Simulation summary

Ag₂Pt₃, (0001)-oriented film, approximately 12 Å thick by PBEsol+SOC => N(E) within ~0.2 eV of EF 0.639 states/eV per atom
AlIn₂Zr (space group I4/mmm), (100) surface, thickness t = 10.3 Å by LDA => calculated E_gap 0.00 eV
Ga₂AgAu₄La (space group R-3m) by HSE06 (remark: doubtful: it includes the strain energy of another functional's geometry) => formation energy per atom -0.40 eV/atom
Hf2Ta2C3 (space group C2/m), (001) surface, 10.6 Å film by rev-vdW-DF2 (remark: doubtful: it includes the strain energy of another functional's geometry) => surface formation energy 2.83 J/m^2
1T'-TaTe2 (space group C2/m), Se substituting for Te (site 3 of 3), 1 in 18 by vdW-DF-cx => N(E) within ~0.4 eV of EF 0.400 states/eV per atom
IrFe₄, (110)-oriented film, ~9 Å slab cut parallel to {310} of the cubic parent structure, with Ru occupying the outermost Fe sites by HSE06 => N(E) within ~0.2 eV of EF 0.439 states/eV per atom, near-EF spin polarization -9.29 %, maximum atom-resolved spin moment 3.406 μB
Ca2RhNi3Sb4 (space group P-4m2), neutral Sb vacancy (site 3 of 3), 30-atom cell, from the pure elements by PET-OMat-S (machine-learned potential) => ΔEf 2.83 eV
In₄ZnPd (space group P4/mmm) by PET-OMat-S (machine-learned potential) => minimum optical phonon frequency ω_min at the Γ point (imaginary modes negative) 64.43 1/cm
Al3SbAs2 (space group Cmcm) by MACE-MPA-0 (machine-learned potential) => average volume per atom 20.0 Å³/atom
Na₂RbAsCl₆ (space group R-3) by r2SCAN => average volume per atom 30.7 Å³/atom
TiSiGe (space group Fdd2), neutral Ge vacancy, vs. pure elements, 36 atoms/cell by PET-OMAD-S (machine-learned potential) => ΔEf 2.21 eV
Mo₂SSe₃, Te incorporated on the Se sublattice (site 2 of 3) in a sheet, 1/18 substitution by r2SCAN => lattice parameter a 3.293 angstrom, b lattice parameter 5.701 angstrom, vertical distance between the top and bottom atoms 3.590 angstrom, doped-site bond distance d_avg, averaged over the 3 nearest neighbours 2.708 angstrom, relative change in area per atom 0.552 %
InCd₂NaS₄ (space group I-42m), (100) surface, thickness t = 15.1 Å by HISS => calculated minimum direct band gap 2.673 eV
VWS₄ (space group P-3m1), Cr incorporated on the vanadium sublattice, 1/6 substitution by PET-OMat-S (machine-learned potential) (remark: doubtful: it includes the strain energy of another functional's geometry) => ΔE_sub 0.59 eV
Al₂Bi₂SrO₇ (space group R32), neutral Bi vacancy, 48-atom supercell by HSE06 => calculated widest band gap in the vicinity of the Fermi level 2.249 eV, calculated energy of the lowest unoccupied state relative to the highest occupied state 2.249 eV, net magnetic moment of the simulation cell (spin only) 3 μB, maximum atom-resolved spin moment 0.765 μB
Pt3Zn2 (space group R-3m), (10-11) surface, 9.7 Å film by HSE06 (remark: doubtful: it includes the strain energy of another functional's geometry) => surface formation energy 1.70 J/m^2
Au₆CaSi₂ (space group P4/mmm), Pt incorporated on the Au sublattice (14-fold site), 1/24 substitution by HSE06 => N(E) within ~0.4 eV of EF 0.230 states/eV per atom
Y3PtZn3Si2, (10-10) film, about 12 Å thick (on the ordered crystal's own axes) by HSE06 => workfunction 2.99 eV
PtBr₂I₂ (space group P-1), neutral Br vacancy (site 2 of 2), 30-atom supercell by BEEF-vdW => net magnetic moment of the simulation cell (spin only) 0.999 μB, maximum atom-resolved spin moment 0.340 μB
Na2LiPSe4 (space group I-4), (100) surface, 14.2 Å film by PBEsol+D3(BJ) => IP 5.56 eV
chalcopyrite MgSiP₂, Be incorporated on the Mg sublattice, 1/10 substitution by TPSSh => calculated widest band gap in the vicinity of the Fermi level 1.937 eV, calculated energy of the lowest unoccupied state relative to the highest occupied state 1.937 eV [experiment: undoped MgSiP2 (chalcopyrite, I-42d): band gap 2.34 eV (UV-vis-NIR transmittance)]
Al₃Co₃Ti₂ (space group P4mm), neutral Al vacancy (12-fold site), vs. pure elements, 32 atoms/cell by r2SCAN => ΔEf 2.23 eV
SnZrHfS₆, Ti incorporated on the Sn sublattice in a sheet, 1/4 substitution by vdW-DF3-opt2 => electron affinity 6.02 eV
NbTaHf₂C₄ (space group I4/mmm), Si incorporated on the C sublattice (next to 4 Hf, 1 Nb and 1 Ta), 1/16 substitution by MACE-MPA-0 (machine-learned potential) => ΔE_sub 3.63 eV